Computed values

| compound | symmetry | theory | result | experiment |
|---|---|---|---|---|
| Li4TeO5 | #2 | HSE06 | computed least direct gap 5.08 eV; computed band gap with spin-orbit coupling 4.90 eV; computed least direct gap with spin-orbit coupling 5.08 eV | - |
| Mg3(PO4)2-III | - | r2SCAN | volume 10.9 Å³ per atom | Mg3(PO4)2 (P21/c): volume = 12.18 Å³/atom (diffraction) |
| CuTiPS5 | #2 | r²SCAN+rVV10 | hole density of states mass 5.3 m_e; effective density of valence states at 300 K 3e+20 per cm³; distance to the next valence band 0.00 eV | - |
| SrGeRuO5 | #15 | r²SCAN shifted to the HSE06 gap | refractive index at 589 nm (perpendicular to the bc plane) 2.11; refractive index at 589 nm (along b) 2.16; refractive index at 589 nm (along c) 3.51 | - |